Benchmark for Ce2Rh15Si7 (Pm-3m)

Volume: calculated: r²SCAN 14.4 Å³/atom | expt.: 14.28 Å³/atom (293 K, diffraction)